DFT results

rev-vdW-DF2 run on CO2 (space group No. 136), started as P42/mnm finished: volume per atom = 14.2 Å^3/atom; vs measured: CO2 (Pa-3): volume 14.82 Å³/atom (150 K, diffraction)
mBEEF run on HfIr5Al4 (space group No. 123), +1.5% uniaxial strain along [001] finished: volume per atom = 13.9 Å^3/atom
MACE-MPA-0 (machine-learned potential) run on wurtzite-stannite MgCu2SiSe4, +1.5% biaxial strain in the (010) plane finished: volume per atom = 22.9 Å^3/atom; vs measured: unstrained MgCu2SiSe4 (Pmn21): volume 21.98 Å³/atom (293 K, diffraction)
LDA run on TaC (space group No. 216) finished: volume per atom = 13.5 Å^3/atom; vs measured: TaC (Fm-3m): volume 11.04 Å³/atom (diffraction)
PBEsol run on CaCuAs (space group P-62m) finished: volume per atom = 18.3 Å^3/atom
MACE-MPA-0 (machine-learned potential) run on IrCo4Ni (space group No. 156) finished: volume per atom = 11.8 Å^3/atom
MACE-MPA-0 (machine-learned potential) run on Cu2HgSiSeTe3 (space group No. 8), +2% biaxial strain in the (100) plane finished: volume per atom = 28.4 Å^3/atom
r2SCAN run on CaInSn4 (space group No. 71) finished: volume per atom = 28.0 Å^3/atom